First-principles data

r2SCAN meta-GGA predicts that a substitutional indium impurity at the tin site (In_Sn) (next to 2 Si and 2 Sn) in orthorhombic Sn3Ge8Si (Pmm2, #25) (1 in 12) has a unit-cell edge length a of 4.095 Å, a b of 4.173 Å, a c lattice constant of 17.87 Å, a mean dopant-site bond length (CN = 4) of 2.666 Å and a change in cell volume per atom of -0.142 %.

rVV10 gives trigonal AsTe (P-3m1, #164) a unit-cell edge length a of 4.124 Å and a c lattice constant of 23.01 Å.

r2SCAN meta-GGA predicts that Co4LiZnGe2 (P4/mmm) has a unit-cell edge length a of 2.838 Å, a c lattice constant of 5.585 Å, a calculated density of 8.367 g cm⁻³, a mean nearest-neighbour (NN) spacing of 2.425 Å, an average distance between Zn and its 14 nearest neighbours of 2.631 Å and an average distance between Li and its 14 nearest neighbours of 2.631 Å.

r2SCAN meta-GGA predicts that a substitutional germanium impurity at the antimony site (Ge_Sb) (site 4 of 6) in trigonal In2GaSb3 (P3m1, #156) (1 in 18) has a unit-cell edge length a of 4.494 Å, a c lattice constant of 22.41 Å, a mean dopant-site bond length (CN = 4) of 2.582 Å and a change in cell volume per atom of -1.371 %.

HSE06 hybrid DFT gives a substitutional germanium impurity at the nitrogen site (Ge_N) in monoclinic LiBeN (P2_1/c, #14) (1 in 16) a unit-cell edge length a of 4.649 Å, a b of 4.846 Å, a c lattice constant of 5.800 Å, a mean dopant-site bond length (CN = 3) of 2.211 Å and a change in cell volume per atom of 7.324 %.

r2SCAN meta-GGA gives Ga3AlPAs3 (Pmm2) a unit-cell edge length a of 3.971 Å, a b of 3.972 Å, a c lattice constant of 11.23 Å, a calculated density of 4.612 g cm⁻³, a mean nearest-neighbour (NN) spacing of 2.424 Å and an average distance between Ga and its 4 nearest neighbours of 2.437 Å.

HSE06 hybrid DFT gives tetragonal SrY2F8 (P4/mmm, #123) a unit-cell edge length a of 5.393 Å and a c lattice constant of 5.875 Å.

DFT (PBEsol) gives a substitutional calcium impurity at the lutetium site (Ca_Lu) in hexagonal FrLuS2 (P6_3/mmc, #194) (1 in 8) a unit-cell edge length a of 3.990 Å, a c lattice constant of 16.03 Å, a mean dopant-site bond length (CN = 6) of 2.793 Å and a change in cell volume per atom of 0.782 %.

r2SCAN meta-GGA predicts that Ba2SrPd9 (C2/m) has a unit-cell edge length a of 9.562 Å, a b of 5.521 Å and a c lattice constant of 9.654 Å.

DFT (PBEsol) predicts that tetragonal EuRhAl4Si2 (P4/mmm, #123) has a unit-cell edge length a of 4.143 Å and a c lattice constant of 8.198 Å. As measured, EuRhAl4Si2 (P4/mmm) has a = 4.176, c = 8.289 Å (single crystal, 295 K, single-crystal X-ray diffraction).

r2SCAN meta-GGA gives orthorhombic Ca6Zn5Sn (Immm, #71) a unit-cell edge length a of 5.190 Å, a b of 7.421 Å, a c lattice constant of 15.62 Å, a calculated density of 3.787 g cm⁻³, a mean nearest-neighbour (NN) spacing of 3.154 Å and a minimum atomic pair distance r_min of 3.145 Å.

r2SCAN meta-GGA gives Hg2Zn3SeTe4 (Cm) a unit-cell edge length a of 7.612 Å, a b of 4.400 Å, a c lattice constant of 18.12 Å, a calculated density of 6.557 g cm⁻³, a mean nearest-neighbour (NN) spacing of 2.629 Å and an average distance between Se and its 4 nearest neighbours of 2.635 Å.

r2SCAN meta-GGA predicts that a substitutional gallium impurity at the zinc site (Ga_Zn) (next to 4 Te) in orthorhombic Zn4SeTe3 (Pmm2, #25) (1 in 16) has a unit-cell edge length a of 4.269 Å, a b of 8.530 Å, a c lattice constant of 6.012 Å, a mean dopant-site bond length (CN = 4) of 2.738 Å and a change in cell volume per atom of 1.240 %.

r2SCAN meta-GGA gives a substitutional magnesium impurity at the zinc site (Mg_Zn) in orthorhombic LaPt4Zn (Cmmm, #65) (1 in 6) a unit-cell edge length a of 5.540 Å, a b of 8.959 Å, a c lattice constant of 4.443 Å, a mean dopant-site bond length (CN = 8) of 2.679 Å and a change in cell volume per atom of 0.499 %.

DFT (PBEsol) predicts that a thin (100)-oriented layer of LaCoNiAs2 (about 8 Å thick) has a unit-cell edge length a of 4.058 Å, a b of 10.12 Å, a mean nearest-neighbour (NN) spacing of 2.414 Å and a thickness between the outermost atoms of 6.625 Å.

r2SCAN meta-GGA gives Sn substituting for Nb in ZrNbMoIr (F-43m) (25% Sn) a unit-cell edge length a of 6.505 Å, a mean dopant-site bond length (CN = 8) of 2.854 Å and a change in cell volume per atom of 0.890 %.

r2SCAN meta-GGA gives a substitutional bismuth impurity at the antimony site (Bi_Sb) (next to 2 B) in tetragonal In2BSb3 (I-4m2, #119) (1 in 15) a unit-cell edge length a of 4.279 Å, a c lattice constant of 19.11 Å, a mean dopant-site bond length (CN = 2) of 2.582 Å and a change in cell volume per atom of 0.718 %.

r2SCAN meta-GGA predicts that Cd substituting for Si in MgCu2SiSe4 (Pmn21) (1 in 4) has a unit-cell edge length a of 7.960 Å, a b of 6.863 Å, a c lattice constant of 6.586 Å, a mean dopant-site bond length (CN = 4) of 2.595 Å and a change in cell volume per atom of 2.379 %.

r2SCAN meta-GGA predicts that a substitutional molybdenum impurity at the zirconium site (Mo_Zr) in tetragonal ZrS (I4_1md, #109) (1 in 18) has a unit-cell edge length a of 3.434 Å, a c lattice constant of 12.03 Å, a mean dopant-site bond length (CN = 6) of 2.644 Å and a change in cell volume per atom of -0.839 %.

HSE06 hybrid DFT predicts that Y6RuI10 (P-1) has a unit-cell edge length a of 7.728 Å, a b of 9.632 Å and a c lattice constant of 9.720 Å.

r2SCAN meta-GGA gives a substitutional bromine impurity at the tellurium site (Br_Te) in trigonal Zr6AlTe2 (P31m, #157) (1 in 6) a unit-cell edge length a of 7.581 Å, a c lattice constant of 3.972 Å, a mean dopant-site bond length (CN = 9) of 3.016 Å and a change in cell volume per atom of -0.733 %.

r2SCAN meta-GGA predicts that Ca substituting for Bi in tetragonal zircon BiVO4 (I41/amd) (1 in 6) has a unit-cell edge length a of 7.257 Å, a c lattice constant of 6.411 Å, a mean dopant-site bond length (CN = 8) of 2.444 Å and a change in cell volume per atom of -1.732 %.

DFT (PBEsol) predicts that monoclinic Ti2CrTa3C6 (C2/m, #12) has a unit-cell edge length a of 15.86 Å, a b of 3.093 Å and a c lattice constant of 5.284 Å.

r2SCAN meta-GGA gives a substitutional scandium impurity at the lutetium site (Sc_Lu) (site 2 of 3) in trigonal La2YLu3O9 (P3m1, #156) (1 in 9) a unit-cell edge length a of 3.709 Å, a c lattice constant of 17.65 Å, a mean dopant-site bond length (CN = 4) of 2.058 Å and a change in cell volume per atom of -0.375 %.

HSE06+D3 predicts that rhombohedral InSe (R-3m, #166) has a unit-cell edge length a of 4.036 Å, a c lattice constant of 25.78 Å, a calculated density of 5.309 g cm⁻³, a mean nearest-neighbour (NN) spacing of 2.642 Å and an average distance between Se and its 3 nearest neighbours of 2.642 Å. Experimentally, InSe (phase not stated) has a density of 5.55 g/cm³.

DFT (PBEsol) predicts that cubic CrRh3 (Pm-3m, #221) has a unit-cell edge length a of 3.739 Å, a calculated density of 11.46 g cm⁻³, a mean nearest-neighbour (NN) spacing of 2.644 Å and a minimum atomic pair distance r_min of 2.644 Å.

DFT (PBEsol) predicts that a substitutional arsenic dopant (As_Ni) in fcc Ni (1 in 27) has a unit-cell edge length a of 3.473 Å, a mean dopant-site bond length (CN = 12) of 2.467 Å and a change in cell volume per atom of 0.803 %.

r2SCAN meta-GGA gives a substitutional oxygen impurity at the nitrogen site (O_N) (site 2 of 2) in monoclinic BaCaN4 (C2, #5) (1 in 16) a unit-cell edge length a of 6.706 Å, a b of 4.175 Å, a c lattice constant of 6.879 Å, an average distance from the dopant site to its nearest neighbor of 1.418 Å and a change in cell volume per atom of 0.339 %.

r2SCAN meta-GGA gives YAgHfS4 (Imma) a unit-cell edge length a of 7.558 Å, a b of 7.887 Å and a c lattice constant of 11.01 Å.

r2SCAN meta-GGA gives hexagonal SrCuBi (P-6m2, #187) a unit-cell edge length a of 4.579 Å and a c lattice constant of 4.638 Å.

r2SCAN meta-GGA predicts that a substitutional lithium impurity at the platinum site (Li_Pt) in hexagonal Pt2B (P6_3/mmc, #194) (6.25% Li) has a unit-cell edge length a of 2.935 Å, a c lattice constant of 10.27 Å, a mean dopant-site bond length (CN = 3) of 2.448 Å and a change in cell volume per atom of -0.092 %.

r2SCAN meta-GGA predicts that a substitutional selenium impurity at the arsenic site (Se_As) (site 2 of 5) in monoclinic InAl5As5Sb (Pm, #6) (1 in 20) has a unit-cell edge length a of 5.788 Å, a b of 4.122 Å, a c lattice constant of 12.44 Å, a mean dopant-site bond length (CN = 4) of 2.644 Å and a change in cell volume per atom of 0.083 %.